{"formula": "ZnSiAsSb", "sg": "Cc", "xc": "PBEsol", "remark": "without LO-TO splitting", "ω_max(Γ) [cm^-1]": 369}
{"formula": "LuYCs2S4", "sg": "P-3m1", "xc": "r²SCAN", "remark": "without LO-TO splitting", "ω_max(Γ) [cm^-1]": 305}
{"formula": "BClBrI", "sg": "P21/m", "case": "P = 3 GPa", "xc": "PET-OMat-S+D3(BJ) (machine-learned potential)", "remark": "without LO-TO splitting", "ω_max(Γ) [cm^-1]": 881}
{"formula": "Al3InAsSb3", "sg": "R3m", "xc": "r²SCAN", "remark": "without LO-TO splitting", "ω_max(Γ) [cm^-1]": 353}
{"formula": "CdSr2Cl6", "sg": "P-31m", "case": "P = 1.5 GPa", "xc": "PET-OMat-S+D3(BJ) (machine-learned potential)", "remark": "without LO-TO splitting", "ω_max(Γ) [cm^-1]": 212}
{"formula": "Hf2ZrSSe5", "sg": "P3m1", "xc": "HSE06+D3(BJ)", "remark": "without LO-TO splitting", "ω_max(Γ) [cm^-1]": 319}
{"formula": "V2Si", "sg": "I4/mcm", "xc": "SevenNet-l3i5 (machine-learned potential)", "remark": "without LO-TO splitting", "ω_max(Γ) [cm^-1]": 454}
{"formula": "IrMo2Si3", "sg": "P4/mmm", "case": "(110) biaxial strain, ε = +2%", "xc": "HSE06", "remark": "without LO-TO splitting", "ω_max(Γ) [cm^-1]": 370}
{"formula": "zircon-type VLuO4", "case": "+2.4% (001) biaxial strain, out-of-plane dimension fixed", "xc": "PBEsol", "remark": "without LO-TO splitting", "ω_max(Γ) [cm^-1]": 870, "expt.": "unstrained VLuO4 (I41/amd): highest zone-centre phonon 901 cm⁻¹ (Raman)"}
{"formula": "Pt5Co", "sg": "P-62m", "xc": "EAM (force field)", "remark": "without LO-TO splitting", "ω_max(Γ) [cm^-1]": 190}
{"formula": "Sc3LaS4", "sg": "Pm-3m", "xc": "MACE-MPA-0 (machine-learned potential)", "remark": "without LO-TO splitting", "ω_max(Γ) [cm^-1]": 344}
{"formula": "WH", "sg": "P63/mmc", "xc": "r²SCAN", "remark": "without LO-TO splitting", "ω_max(Γ) [cm^-1]": 1047}
{"formula": "ZnSrO2", "sg": "Cmcm", "case": "in the BaZnO2 lattice", "xc": "PBEsol", "remark": "without LO-TO splitting", "ω_max(Γ) [cm^-1]": 575}
{"formula": "V2Li2MgBaO8", "sg": "P-3", "xc": "HSE06", "remark": "without LO-TO splitting", "ω_max(Γ) [cm^-1]": 905}
{"formula": "Ni8Sn", "sg": "I4/mmm", "case": "+1.5% biaxial strain in the (001) plane", "xc": "r²SCAN", "remark": "without LO-TO splitting", "ω_max(Γ) [cm^-1]": 266}
{"formula": "AlYO3 perovskite", "case": "(001) biaxial strain, ε = -0.8%", "xc": "r²SCAN", "remark": "without LO-TO splitting", "ω_max(Γ) [cm^-1]": 752}